Calculated properties

Formula & Space group & Functional & Cell volume per atom [Å³/atom] & measured \\
\hline
CsCr$_3$Se$_3$ & #176 & DFT-r2SCAN & 26.1 & - \\
Ra$_3$Pa$_2$O$_7$ & #139 & DFT-r2SCAN & 19.6 & - \\
Cu$_5$ZnAl$_2$ & #141 & DFT-r2SCAN & 12.3 & - \\
La6Ge2PTe3 & C2/m & r2SCAN+rVV10 & 31.8 & - \\
MgCoGa2 & P21/c & DFT-r2SCAN & 14.9 & - \\
Ba(SCN)Cl·H$_2$O & #62 & r2SCAN+rVV10 & 17.2 & - \\
Cs$_2$MgPo$_2$ & #72 & r2SCAN+rVV10 & 47.0 & - \\
BaInNpBr$_6$ & #163 & r2SCAN+U & 41.4 & - \\
Na2Pb2US6 & C2/m & r2SCAN+rVV10 & 25.4 & - \\
Cs$_5$SbS$_4$F$_2$ & #38 & r2SCAN+rVV10 & 36.3 & - \\
Sc$_4$AuAl$_3$ & #123 & DFT-r2SCAN & 19.3 & - \\
AgTe$_2$ & #194 & r2SCAN+rVV10 & 30.6 & - \\
CrMn$_2$InN & #123 & DFT-r2SCAN & 13.5 & - \\
TlAmMo$_2$O$_8$ & #126 & DFT-r2SCAN & 15.8 & - \\
NaPuSnCl$_6$ & #163 & r2SCAN+rVV10 & 28.3 & - \\
TlFeUSe3 & Cmcm & r2SCAN+rVV10 & 26.2 & - \\
Co$_2$RhSe$_4$ & #2 & DFT-r2SCAN & 17.6 & - \\
InHf$_4$N$_2$S & #187 & DFT-r2SCAN & 15.5 & - \\
Al$_2$Po$_3$ & #44 & r2SCAN+rVV10 & 34.6 & - \\
MgCr$_3$(SO$_4$)$_6$ & #1 & r2SCAN+U & 12.8 & - \\
Ag$_2$Sc$_2$TiS$_6$ & #162 & DFT-r2SCAN & 19.6 & - \\
C2H7N4SBr & P-1 & r2SCAN+rVV10 & 10.8 & volume 11.47 Å³/atom (295 K, diffraction) \\
VPO$_4$ (vanadium(III) phosphate) & #62 & r2SCAN+U & 11.7 & VPO4 (Cmcm): volume 10.65 Å³/atom (diffraction) \\
Y$_2$PdPt & #11 & DFT-r2SCAN & 22.2 & - \\
Y2Cu2Ga3 & Cmcm & DFT-r2SCAN & 18.6 & - \\
CaAu$_4$Zn$_2$ & #139 & DFT-r2SCAN & 18.2 & - \\
IrSCl & #156 & r2SCAN+rVV10 & 19.4 & - \\
tetragonal LaPt$_2$Ge$_2$ & - & DFT-r2SCAN & 19.5 & - \\
RbAg2ZrBr8 & P-1 & r2SCAN+rVV10 & 31.2 & - \\
TcBe$_{22}$ & #227 & DFT-r2SCAN & 8.2 & - \\
PtF$_6$ (platinum hexafluoride) & #62 & r2SCAN+rVV10 & 12.7 & - \\
ScNi$_3$ & #166 & DFT-r2SCAN & 12.9 & - \\